Formula; Symmetry; System; Functional; Remark; Result; measured
Ba2SeTe; No. 160; -; r2SCAN0; -; volume 39.9 Å³/atom; -
Mn2SnTe4; Cmmm; -; AM05; not the ground state; magnetic moment 0.00 μB/atom; -
Sr3CaO4; No. 221; uniaxially strained by -1% along [001]; r2SCAN meta-GGA; -; lowest optical phonon at the zone centre (negative if imaginary) 90.54 cm⁻¹; -
Zn4Si; No. 65; -; DFT (PBEsol); without LO-TO splitting; highest zone-center phonon 292 cm-1; -
AuPt2Zn; No. 119; (001)-plane biaxial strain: -3%, cell clamped out of plane; DFT (PBEsol); -; "density of states within about 0.2 eV of the Fermi level 0.613 states/eV per atom; mean Fermi velocity 4.113 10⁵ m/s; energy relative to the unstrained cell 41.27 meV/atom; mean in-plane stress, positive in tension -15.82 GPa"; -
FePd2Cu; No. 123; uniaxially strained by -0.75% along [001]; DFT (PBEsol); -; lowest optical phonon at the zone centre (negative if imaginary) 111.9 cm⁻¹; -
fluorite-type strontium chloride; No. 225; (111) biaxial strain, ε = +2.4%; LDA+SOC; -; calculated band gap 4.78 eV; unstrained SrCl2 (Fm-3m): band gap 7.5 eV
K6OPo2; P-3m1; -; rev-vdW-DF2; -; calculated smallest direct gap 1.075 eV; -
YNbP2; No. 166; -; r2SCAN meta-GGA; -; volume 19.0 Å³/atom; -
TlCdFBr2; No. 11; (001) biaxial strain, ε = -1%; HSE06 hybrid DFT; -; calculated smallest direct gap 4.266 eV; -
CdHg2ZnS4; No. 8; uniaxially strained by -1% along [100]; Stillinger-Weber (force field); -; volume 23.5 Å³/atom; -
ZnYScAl; No. 216; -; DFT-LDA; -; lowest optical phonon at the zone centre (negative if imaginary) 137.5 cm⁻¹; -
AgNaSn2Br6; No. 146; -; r2SCAN meta-GGA; -; hole mass (harmonic mean over directions) 1.121 m_e; -
3R graphite (carbon); -; at 4.5 gigapascals; GFN1-xTB (tight binding); -; calculated band gap 0.00 eV; C (adamantine) at ambient pressure: band gap 5.6 eV (300 K)
BaZnOSe; No. 186; in the unit cell of BaZnOS; DFT (PBEsol); -; static dielectric constant 10.8; -
HfZrPt4Ni2; I4/mmm; -; PET-OMat-S (machine-learned potential); -; bulk modulus 214 GPa; -
PtNiTe4; No. 10; -; vdW-DF-C09; -; density of states within about 0.2 eV of the Fermi level 0.513 states/eV per atom; -
Cs2CaMg2S4; No. 12; -; HSE06 hybrid DFT; -; calculated band gap 3.92 eV; -
MnSn; P213; -; DFT (PBEsol); -; volume 16.4 Å³/atom; -
Ba2Ga; No. 139; -; DFT (PBEsol); -; volume 40.2 Å³/atom; -
ScBiO4; P2/c; -; DFT (PBEsol); -; formation energy -2.02 eV/atom; -
Cs2Ag2HfSe3S; P1; -; r2SCAN meta-GGA; -; volume 31.6 Å³/atom; -
Ba2RhTaO6; No. 225; -; r2SCAN meta-GGA; -; "lattice constant a 8.108 Å; density 8.155 g/cm³; mean distance to the nearest neighbour 2.174 Å"; -
InGa5Sb6; No. 25; -; r2SCAN meta-GGA; -; "density 5.540 g/cm³; mean distance to the nearest neighbour 2.668 Å; lattice constant a 4.387 Å; lattice constant b 13.18 Å; lattice constant c 6.189 Å; mean distance from the Sb site to its 4 nearest neighbours 2.687 Å"; -
Sr2PdCuAs2; No. 187; -; HSE06 hybrid DFT; -; volume 23.2 Å³/atom; -
ZrVGa; No. 129; in the unit cell of ZrVSi; DFT (PBEsol); -; lowest optical phonon at the zone centre (negative if imaginary) 117.6 cm⁻¹; -
Cu2CdGeSe4 (copper cadmium germanium selenide); No. 121; in the unit cell of Cu2CdSnSe4; HSE12; -; calculated smallest direct gap 1.033 eV; unstrained Cu2CdGeSe4 (I-42m): band gap 1.29 eV (300 K)
L10 CoPd; -; -; optB88-vdW; -; magnetic moment 1.10 μB/atom; CoPd (alloy, Fm-3m): saturation moment per atom 1.165 μB (magnetic induction)
LaRh2B2C; I4/mmm; on the lattice of LaRh2B2N; DFT (PBEsol); -; density of states within about 0.2 eV of the Fermi level 0.363 states/eV per atom; -
Y3Co2Ga; No. 123; (001)-plane biaxial strain: -2.25%, cell clamped out of plane; HSE06 hybrid DFT; -; calculated band gap 0.00 eV; -
HfMoS2Te2; P-3m1; -; DFT-LDA; -; magnetic moment 0.00 μB/atom; -
BeZnSnSiP4; I-4; -; DFT (PBEsol); without LO-TO splitting; highest zone-center phonon 539 cm-1; -